Within rev-vdW-DF2, hexagonal Fe2P is found to have a spin moment per Fe atom of 2.13 μ_B. When it is measured, the ordered moment is 2.2 μB (for Fe, the largest, at the site with five P neighbours, by neutron diffraction). Within rev-vdW-DF2, C15 Mo2Zr is found to have an elastic constant C33 of 263 GPa, an elastic constant C44 of 64.1 GPa and an elastic constant C66 of 64.1 GPa. Within r2SCAN+D4, wurtzite ZnS is found to have a volume per atom of 19.4 Å³ per atom. As measured, it has a volume of 19.81 Å³/atom (diffraction). Within r2SCAN0, CoSb3 skutterudite is found to have a ΔEf of -0.07 eV atom⁻¹. As measured, it has a formation enthalpy of -66 kJ/mol (298 K, thermochemical tables).